DD-RSH-CAM with spin-orbit coupling run on Na₂Ca₃AuSb₃ in Amm2 finished: calculated E_g = 0.97 eV
r²SCAN+rVV10 run on hexagonal gallium(II) telluride in P6₃/mmc finished: calculated E_g = 0.50 eV [experiment: GaTe (P63/mmc): smallest direct gap = 1.45 eV (film, optical transmission)]
r2SCAN run on CsBrF in I4/mmm finished: calculated E_g = 2.89 eV
r2SCAN run on Pt₄Zn₃Ge₅ in P4̄3m finished: calculated E_g = 0.00 eV
HSE06 run on HgGeF6 in R-3 finished: calculated E_g = 4.91 eV
HSE06 run on NHF6 in I-4m2 finished: calculated E_g = 5.67 eV
an optimally tuned hybrid with spin-orbit coupling run on HgAs₂O₆ in P6₃/mcm finished: calculated E_g = 3.34 eV
r2SCAN run on NaVMoO₆ in P1̄ finished: calculated E_g = 3.22 eV
PBEsol run on PaWBeB in P212121 finished: calculated E_g = 0.00 eV
DD-r²SCANH with spin-orbit coupling run on cadmium hydroxide bromide (Cd(OH)Br) in P2₁/c finished: calculated E_g = 5.25 eV
G0W0 from HSE06 with spin-orbit coupling run on Bi₄Cd₂O₇I₂ in P2₁, start: HSE06 finished: calculated E_g = 3.28 eV
HSE06 run on chalcopyrite ZnGeSb₂ finished: calculated E_g = 0.60 eV
HSE06 run on Li₄(CN₂)F₂ in Pmna finished: calculated E_g = 5.79 eV
HSE06 run on K₃LiAu₂P₂ in C2/m finished: calculated E_g = 1.31 eV
r2SCAN run on KPb2 in P63/mmc finished: calculated E_g = 0.00 eV
DD-r²SCANH with spin-orbit coupling run on Rb2Cd2TeO6 in C2/m finished: calculated E_g = 4.86 eV
HSE06 run on SrMnSbF in P4/nmm finished: calculated E_g = 1.46 eV
HSE06 run on Rb2TiO3 in P21/m finished: calculated E_g = 4.99 eV
PBE0 run on sodium cyanate (NaOCN) in R3m finished: calculated E_g = 6.70 eV
HSE06 run on Rb₂SiH₆ in Fm3̄m finished: calculated E_g = 3.17 eV
r²SCAN+rVV10 run on strontium diiodide (SrI₂) in Pca2₁ finished: calculated E_g = 4.44 eV
HSE06 run on Sr2SiP4 in I-42d finished: calculated E_g = 1.44 eV
HSE06 run on WO3 in Amm2 finished: calculated E_g = 2.72 eV [experiment: WO3 (P21/c): band gap = 2.7 eV (indirect)]
r2SCAN run on KInCl3 in P312 finished: calculated E_g = 3.58 eV
r2SCAN run on CaAlO(BO₃) in Ccc2 finished: calculated E_g = 5.46 eV
HSE06 run on lead scandium antimonate (Pb₂ScSbO₆) in R3 finished: calculated E_g = 4.12 eV
HSE06 run on CsSrBi in P4/nmm finished: calculated E_g = 1.40 eV
QSGW run on chalcopyrite copper aluminium diselenide finished: calculated E_g = 2.92 eV [experiment: band gap = 2.65 eV]
r2SCAN run on WSb₂O₆ in P2₁ finished: calculated E_g = 2.06 eV [experiment: WSb2O6 (P-1): band gap = 2.38 eV (nanostructure, UV-vis absorption edge of a suspension)]
HSE06 run on KCuSe in P63/mmc finished: calculated E_g = 1.42 eV
DD-r²SCANH with spin-orbit coupling run on Li₂Zn₂In₃P₅ in I4̄m2 finished: calculated E_g = 1.80 eV
HSE06 run on cubic calcium titanium oxide in Pm3̄m finished: calculated E_g = 3.43 eV [experiment: CaTiO3 (perovskite): band gap = 3.5 eV (approximate value)]